DFT results

| crystal | symmetry | case | measured | theory | largest atomic spin magnetic moment [μ_B] |
|---|---|---|---|---|---|
| MgV2P2O10 | C2/m | - | - | GGA-PBEsol | 0.738 |
| MgSc₂Co | #123 | - | - | HISS | 1.720 |
| rhombohedral KNbO₃ | #160 | indium-for-niobium substitution (In_Nb), 1 of 7 replaced | - | GGA-PBEsol | 0.119 |
| Mn₂V₂O₇ | #2 | - | Mn2V2O7 (alpha, triclinic, P-1): ordered moment 5.19 μB (single crystal, for Mn, 4 K, single-crystal neutron diffraction refinement) | MS-PBEl | 4.365 |
| Sc₂VFeO₆ | #14 | - | - | HSE06 | 4.156 |
| CuAl₂O₄ | #227 | - | - | M06-SX | 0.854 |
| (100)-oriented Rb₂NiBr₅ surface | #107 | 11.1 Å thick layer | - | r2SCAN+rVV10 | 0.962 |
| GdP | - | slab cut parallel to the (001) plane, ~8 Å thick, outermost Gd replaced by Y | - | HSE06 | 6.882 |